According to PBE, Sn₂ZnNa₆ (C2/m) (+3.6% equibiaxial strain in (010), other strain components zero) has a theoretical bandgap energy of 0.00 eV.
According to PBE+D3(BJ), ordered InSe₀.₇₅S₀.₂₅ (P3m1) has a theoretical bandgap energy of 0.45 eV.
At the HSE06@PBE level, ordered InTe₀.₅Se₀.₅ (Cm) (-2.4% [100] uniaxial strain, lateral dimensions fixed) shows a theoretical bandgap energy of 0.90 eV.
At the PBE level, antiperovskite GaMn₃C (Pm3̄m) shows a theoretical bandgap energy of 0.00 eV.
At the LDA level, ZrSeTe (P6̄m2) (lattice parameters set to MoSeTe values) shows a theoretical bandgap energy of 0.00 eV.
According to PBE0@PBE, BPO4 (P1) has a theoretical bandgap energy of 8.49 eV.
According to PBE, Ni₂CoSi₆ (P3̄m1) (biaxial ε∥ = -1.5%, (0001) plane) has a theoretical bandgap energy of 0.00 eV.
Measurements on unstrained NbO2 (I41/a) find a band gap of 0.88 eV. According to r2SCAN, NbO₂ (I4₁/amd) (biaxial ε∥ = -0.5%, (110) plane) has a theoretical bandgap energy of 0.00 eV.
According to rev-vdW-DF2, Nb₂LiNaO₆ (R3) (biaxial ε∥ = +2.4%, (0001) plane) has a theoretical bandgap energy of 3.10 eV.
At the revPBE level, NbInPb₂O₆ (Amm2) (+2% equibiaxial strain in (100), other strain components zero) shows a theoretical bandgap energy of 2.54 eV.
At the PBE0 level, Ge2N2O (Cmc21) (+2% biaxial strain in the (100) plane) shows a theoretical bandgap energy of 4.66 eV.
At the HSE06 level, Mg2TiSiO6 (R-3) (R-3 order with 100% unlike pairs) shows a theoretical bandgap energy of 5.03 eV.
At the PBE level, Ti₃TaSi₄ (Pmmm) (+1% equibiaxial strain in (100), other strain components zero) shows a theoretical bandgap energy of 0.00 eV.
At the HSE06@PBE level, Pb₃CdCs₄Br₁₂ (Im3̄m) shows a theoretical bandgap energy of 2.18 eV.
When CeO2 (Fm-3m) is measured, the band gap is 3.2 eV (fluorite, single crystal, UV-visible absorption). According to r2SCAN, fluorite CeO₂ has a theoretical bandgap energy of 2.20 eV.
According to PBEsol, Al₃CuAg (P2/m) (+1% [100] uniaxial strain, lateral dimensions fixed) has a theoretical bandgap energy of 0.00 eV.
According to HSE06@PBE, CdHgZnSe3 (Imm2) has a theoretical bandgap energy of 1.00 eV.
At the HSE06@PBE level, H₂PbAlO₂F₃ (P1̄) (biaxial ε∥ = -1.2%, (001) plane) shows a theoretical bandgap energy of 5.76 eV.
At the HSE03 level, ordered LiCl₀.₈Br₀.₂ (I4/mmm) (under an applied pressure of 4 GPa) shows a theoretical bandgap energy of 7.23 eV.
According to PBE0@PBE, Ge₅SiP₆ (Cm) (+1.2% [100] uniaxial strain) has a theoretical bandgap energy of 1.26 eV.
According to PBE, Na2Pt (P63/mmc) (+1% biaxial strain in the (10-10) plane) has a theoretical bandgap energy of 0.00 eV.
According to PBEsol, SnCuTi (P6₃mc) (+3% shear deformation between [11̄00] and [112̄0]) has a theoretical bandgap energy of 0.00 eV.
According to r2SCAN, an atomically thin sheet of GeSc₂Te₄ (isotropic in-plane strain of +2.4%) has a theoretical bandgap energy of 0.00 eV.
Experimentally, unstrained NbN (phase not stated) has a band gap of 0 eV (a metal, no gap). At the PBE level, WC-type NbN (P-6m2) (+2.4% biaxial strain in the (10-10) plane, other dimensions held) shows a theoretical bandgap energy of 0.00 eV.